{"compound": "Ho2HfS5", "space_group": "#62", "method": "DFT (r2SCAN)", "average phonon frequency of the Ho atoms [cm-1]": 103, "average phonon frequency of the Hf atoms [cm-1]": 122, "average phonon frequency of the S atoms [cm-1]": 254}
{"compound": "calcium indium sulfide (CaIn2S4)", "space_group": "#66", "method": "DFT (r2SCAN)", "average phonon frequency of the Ca atoms [cm-1]": 129, "average phonon frequency of the In atoms [cm-1]": 124, "average phonon frequency of the S atoms [cm-1]": 230}
{"compound": "dicalcium silicide (Ca2Si)", "space_group": "#225", "method": "DFT (r2SCAN)", "average phonon frequency of the Ca atoms [cm-1]": 156, "average phonon frequency of the Si atoms [cm-1]": 215}
{"compound": "germanium diselenide (GeSe2)", "space_group": "#72", "method": "r2SCAN+rVV10", "average phonon frequency of the Ge atoms [cm-1]": 202, "average phonon frequency of the Se atoms [cm-1]": 137}
{"compound": "uranyl hydroxide (UO2(OH)2)", "space_group": "#64", "method": "r2SCAN+rVV10", "average phonon frequency of the U atoms [cm-1]": 146, "average phonon frequency of the O atoms [cm-1]": 422, "average phonon frequency of the H atoms [cm-1]": 1655}
{"compound": "Mg6CdZnO8", "space_group": "#123", "method": "DFT (r2SCAN)", "average phonon frequency of the Mg atoms [cm-1]": 319, "average phonon frequency of the Cd atoms [cm-1]": 175, "average phonon frequency of the Zn atoms [cm-1]": 170, "average phonon frequency of the O atoms [cm-1]": 408}
{"compound": "MnPd2O6", "space_group": "#162", "method": "r2SCAN+rVV10", "average phonon frequency of the Mn atoms [cm-1]": 317, "average phonon frequency of the Pd atoms [cm-1]": 267, "average phonon frequency of the O atoms [cm-1]": 497}
{"compound": "Cu2Ru3O8", "space_group": "C2/m", "method": "DFT (r2SCAN)", "average phonon frequency of the Cu atoms [cm-1]": 181, "average phonon frequency of the Ru atoms [cm-1]": 250, "average phonon frequency of the O atoms [cm-1]": 458}
{"compound": "potassium tetrabromoplatinate(II) (K2PtBr4)", "space_group": "#123", "method": "r2SCAN+rVV10", "average phonon frequency of the K atoms [cm-1]": 107, "average phonon frequency of the Pt atoms [cm-1]": 111, "average phonon frequency of the Br atoms [cm-1]": 114}
{"compound": "K2EuF6", "space_group": "#71", "method": "DFT (r2SCAN)", "phonon band center [cm-1]": 211, "first-moment Debye temperature [K]": 404, "largest phonon DOS gap [cm-1]": 0, "E_ZPE [meV/atom]": 39.2, "specific heat at constant volume at 298 K [J/g·K]": 0.591}
{"compound": "Sn2GeSi", "space_group": "I-42d", "method": "DFT (r2SCAN)", "average phonon frequency of the Sn atoms [cm-1]": 129, "average phonon frequency of the Ge atoms [cm-1]": 177, "average phonon frequency of the Si atoms [cm-1]": 303}
{"compound": "LaAuSn", "space_group": "P63mc", "method": "DFT (r2SCAN)", "phonon band center [cm-1]": 96, "first-moment Debye temperature [K]": 183, "largest phonon DOS gap [cm-1]": 0, "E_ZPE [meV/atom]": 17.8, "specific heat at constant volume at 298 K [J/g·K]": 0.161}
{"compound": "MnPtAsO6", "space_group": "#15", "method": "r2SCAN+U", "phonon band center [cm-1]": 412, "first-moment Debye temperature [K]": 790, "largest phonon DOS gap [cm-1]": 24, "E_ZPE [meV/atom]": 76.6, "specific heat at constant volume at 298 K [J/g·K]": 0.380}
{"compound": "chromium germanium telluride (CrGeTe3)", "space_group": "#148", "experiment": "Debye temperature 198 K (layered rhombohedral, single crystal, calorimetric, specific heat)", "method": "r2SCAN+rVV10", "phonon band center [cm-1]": 142, "first-moment Debye temperature [K]": 272, "largest phonon DOS gap [cm-1]": 52, "E_ZPE [meV/atom]": 26.4, "specific heat at constant volume at 298 K [J/g·K]": 0.234}
{"compound": "CuMn4AlSe8", "space_group": "#216", "method": "DFT (r2SCAN)", "average phonon frequency of the Cu atoms [cm-1]": 129, "average phonon frequency of the Mn atoms [cm-1]": 170, "average phonon frequency of the Al atoms [cm-1]": 281, "average phonon frequency of the Se atoms [cm-1]": 134}
{"compound": "SrLaAuTe3", "space_group": "Pnma", "method": "r2SCAN+rVV10", "average phonon frequency of the Sr atoms [cm-1]": 90, "average phonon frequency of the La atoms [cm-1]": 102, "average phonon frequency of the Au atoms [cm-1]": 50, "average phonon frequency of the Te atoms [cm-1]": 98}
{"compound": "AgNi2TeO6", "space_group": "P1", "method": "r2SCAN+U", "average phonon frequency of the Ag atoms [cm-1]": 140, "average phonon frequency of the Ni atoms [cm-1]": 213, "average phonon frequency of the Te atoms [cm-1]": 242, "average phonon frequency of the O atoms [cm-1]": 437}
{"compound": "Zr6O11", "space_group": "#25", "method": "DFT (r2SCAN)", "average phonon frequency of the Zr atoms [cm-1]": 202, "average phonon frequency of the O atoms [cm-1]": 436}
{"compound": "BaZrN2", "space_group": "#129", "method": "DFT (r2SCAN)", "average phonon frequency of the Ba atoms [cm-1]": 89, "average phonon frequency of the Zr atoms [cm-1]": 235, "average phonon frequency of the N atoms [cm-1]": 417}
{"compound": "magnesium tetrafluoroborate (Mg(BF4)2)", "space_group": "#12", "method": "r2SCAN+rVV10", "average phonon frequency of the Mg atoms [cm-1]": 336, "average phonon frequency of the B atoms [cm-1]": 904, "average phonon frequency of the F atoms [cm-1]": 365}
{"compound": "Ca2BiCrO6", "space_group": "Cmc21", "method": "r2SCAN+U", "average phonon frequency of the Ca atoms [cm-1]": 208, "average phonon frequency of the Bi atoms [cm-1]": 115, "average phonon frequency of the Cr atoms [cm-1]": 381, "average phonon frequency of the O atoms [cm-1]": 400}
{"compound": "beta′-molybdenum(VI) oxide", "method": "DFT (r2SCAN)", "average phonon frequency of the Mo atoms [cm-1]": 281, "average phonon frequency of the O atoms [cm-1]": 448}
{"compound": "BaCrTeO6", "space_group": "#5", "method": "DFT (r2SCAN)", "average phonon frequency of the Ba atoms [cm-1]": 91, "average phonon frequency of the Cr atoms [cm-1]": 334, "average phonon frequency of the Te atoms [cm-1]": 243, "average phonon frequency of the O atoms [cm-1]": 451}
{"compound": "Ti3SiO", "space_group": "#63", "method": "DFT (r2SCAN)", "average phonon frequency of the Ti atoms [cm-1]": 255, "average phonon frequency of the Si atoms [cm-1]": 341, "average phonon frequency of the O atoms [cm-1]": 434}
{"compound": "lead tetraborate (PbB4O7)", "space_group": "#31", "method": "DFT (r2SCAN)", "average phonon frequency of the Pb atoms [cm-1]": 77, "average phonon frequency of the B atoms [cm-1]": 832, "average phonon frequency of the O atoms [cm-1]": 594}
{"compound": "BaGa12O19", "space_group": "P63mc", "method": "DFT (r2SCAN)", "average phonon frequency of the Ba atoms [cm-1]": 114, "average phonon frequency of the Ga atoms [cm-1]": 240, "average phonon frequency of the O atoms [cm-1]": 477}
{"compound": "NaBa2AgO4", "space_group": "#123", "method": "DFT (r2SCAN)", "average phonon frequency of the Na atoms [cm-1]": 214, "average phonon frequency of the Ag atoms [cm-1]": 194, "average phonon frequency of the Ba atoms [cm-1]": 102, "average phonon frequency of the O atoms [cm-1]": 338}
{"compound": "Cs2Mn3Te4", "space_group": "Ibam", "method": "r2SCAN+rVV10", "average phonon frequency of the Cs atoms [cm-1]": 54, "average phonon frequency of the Mn atoms [cm-1]": 156, "average phonon frequency of the Te atoms [cm-1]": 94}
{"compound": "AgBiSe3", "space_group": "Cmcm", "method": "r2SCAN+rVV10", "average phonon frequency of the Ag atoms [cm-1]": 79, "average phonon frequency of the Bi atoms [cm-1]": 60, "average phonon frequency of the Se atoms [cm-1]": 117}
{"compound": "TcCl4", "space_group": "Pbca", "method": "r2SCAN+rVV10", "average phonon frequency of the Tc atoms [cm-1]": 192, "average phonon frequency of the Cl atoms [cm-1]": 197}
{"compound": "cesium carbonate (Cs2CO3)", "space_group": "#14", "method": "DFT (r2SCAN)", "average phonon frequency of the Cs atoms [cm-1]": 63, "average phonon frequency of the C atoms [cm-1]": 972, "average phonon frequency of the O atoms [cm-1]": 436}
{"compound": "Ni(NO3)2·2H2O", "space_group": "#14", "method": "r2SCAN+U+rVV10", "average phonon frequency of the Ni atoms [cm-1]": 215, "average phonon frequency of the N atoms [cm-1]": 941, "average phonon frequency of the H atoms [cm-1]": 1686, "average phonon frequency of the O atoms [cm-1]": 487}